## monoclinic AlIn2GaP3Sb [Pm]
GGA-PBEsol results
V/N: 24.8 A^3/atom

## tetragonal W2Pt4CuNi [P4/nmm]
GGA-PBEsol results
mean density of states in a window of roughly ±0.4 eV centred on E_F: 0.659 states/eV per atom

## trigonal KCrS2O8 [P-3]
PBEsol+U+SOC results
calculated E_g: 3.07 eV

## L21 TiCo2Al, +2% uniaxial strain along [001]
LDA results
magnetization M: 0.00 μ_B/atom
experimental value: unstrained TiCo2Al (Fm-3m): saturation moment per atom 0.1875 μB (5 K, SQUID magnetometry)

## trigonal Sm2CN2O2 [P-3m1]
r²SCAN results
calculated E_g: 0.45 eV

## tetragonal SrSnO3 [I4/mcm], -3% biaxial strain in the (001) plane
N12 results
average electron effective mass: 0.33 m_e

## Fe7Rh3PdNi3 [P4mm], on the lattice of Fe7Co3PdNi3
HISS results
calculated E_g: 0.00 eV

## trigonal K2SrPbSi2O7 [P3], on the lattice of K2SrPbGe2O7
MN12-SX results
strong-absorption onset (α = 10 μm⁻¹): 4.902 eV
optical reflectance for 589 nm light: 7.001 %
refractive index at 589 nm: 1.720
extinction coefficient κ (λ = 589 nm): 0.000
refractive index at 193 nm: 1.911
extinction coefficient κ (λ = 193 nm): 0.618

## orthorhombic LiO2 [Pnnm]
r²SCAN results
formation energy per atom: -0.95 eV per atom

## monoclinic HfZrB [P2/m], +0.8% biaxial strain in the (001) plane
MACE-MPA-0 (machine-learned potential) results
strain-induced change in total energy: 1.934 meV per atom
average of the two in-plane principal stresses (tension taken as positive): 2.319 GPa

## tetragonal Mg2CdZn2Se5 [I-4m2], +1.2% uniaxial strain along [100]
HSE results
calculated E_g: 2.53 eV

## trigonal Hg2BeSeTe2 [P3m1]
GGA-PBEsol results
V/N: 28.7 A^3/atom

## orthorhombic TiCo2CuAlGa [Pmm2], Pmm2 order with 50% unlike pairs
GGA-PBEsol results
optical reflectance for 589 nm light: 53.75 %
refractive index at 589 nm: 4.102
extinction coefficient κ (λ = 589 nm): 3.073
refractive index at 193 nm: 1.520
extinction coefficient κ (λ = 193 nm): 2.346

## oxammite (C2H10N2O5), at 2 GPa
r2SCAN+D3(BJ) results
remark: doubtful: two programs disagree under rVV10
length of lattice vector c: 3.453 Å
experimental value: C2H10N2O5 (P21212): a = 8.027, b = 10.298, c = 3.816 Å (diffraction, on the paper's own axes)

## tetragonal SnGe2SeTe2 [I4/mmm]
PET-OMat-S (machine-learned potential) results
V/N: 27.3 A^3/atom

## tetragonal Zn3P2, -2% biaxial strain in the (001) plane
mTASK results
calculated direct gap E_g,dir: 0.995 eV
experimental value: unstrained Zn3P2 (P42/nmc): band gap 1.5 eV

## orthorhombic CuInSe2 [Cmmm], P2/m order with 67% unlike pairs
PET-OMat-S (machine-learned potential) results
ΔE relative to the R-3m configuration: 16.43 meV per atom

## hexagonal Ti2PBi [P63/mmc]
GGA-PBEsol results
min. optical phonon freq. at Γ (imag. as negative): 71.41 cm^-1

## HfZrTiSiS8 [I-4]
AM05 results
remark: without LO-TO splitting
ω_max(Γ): 493 cm^-1

## orthorhombic Hf3Ga3Al2 [Pmmm], on the lattice of Ti3Ga3Al2
r2SCAN+SOC results
calculated E_g: 0.00 eV

## hexagonal MgNi2Te3 [P6322], -0.8% biaxial strain in the (0001) plane
GGA-PBEsol results
V/N: 20.0 A^3/atom

## B6NP5 [Pmm2], -1.5% biaxial strain in the (001) plane
r²SCAN results
strong-absorption onset (α = 10 μm⁻¹): 3.771 eV
optical reflectance for 589 nm light: 26.31 %
refractive index at 589 nm: 3.106
extinction coefficient κ (λ = 589 nm): 0.022
refractive index at 193 nm: 4.228
extinction coefficient κ (λ = 193 nm): 2.672

## triclinic PtSe5SF2 [P1], on the lattice of NiSe5SF2
rev-vdW-DF2 results
average electron effective mass: 0.66 m_e

## Cd2Ge3O8 [C2/m], -2.4% uniaxial strain along [100]
GGA-PBEsol results
strain-induced change in total energy: 3.591 meV per atom
applied uniaxial stress (σ > 0 for tension): -4.065 GPa

## tetragonal SrYFe2O5 [P4/mmm]
HSE12s results
magnetization M: 1.00 μ_B/atom

## orthorhombic CdAl2O4 [Imma], +1.5% biaxial strain in the (001) plane
MACE-MPA-0 (machine-learned potential) results
V/N: 11.1 A^3/atom

## monoclinic FeTaTe3 [P21/m], spins alternating (010) planes
r2SCAN+D3(BJ) results
remark: doubtful: it includes the strain energy of another functional's geometry
E − E_FM (reference started ferromagnetic): -52.75 meV per Fe atom

## rhombohedral Be3HgZn3Se7 [R3m], on the lattice of Be3HgZn3S7
GGA-PBEsol results
average electron effective mass: 0.39 m_e

## C5H5ClIAs [P21/m], at 2 GPa
r2SCAN+D3(BJ) results
remark: without LO-TO splitting
ω_max(Γ): 3204 cm^-1

## tetragonal OsPt4Ni3 [I4/mmm]
r2SCAN+rVV10 results
V/N: 13.4 A^3/atom

## rhombohedral WAu4 [R-3m]
r²SCAN results
mean density of states in a window of roughly ±0.2 eV centred on E_F: 0.488 states/eV per atom
elastic stiffness c11: 214.8 GPa
elastic stiffness c12: 219.4 GPa
elastic stiffness c13: 133.8 GPa
elastic stiffness c33: 221.2 GPa
elastic stiffness c44: 22.98 GPa

## orthorhombic ZrCuAl [Imma]
HSE results
formation energy per atom: -0.44 eV per atom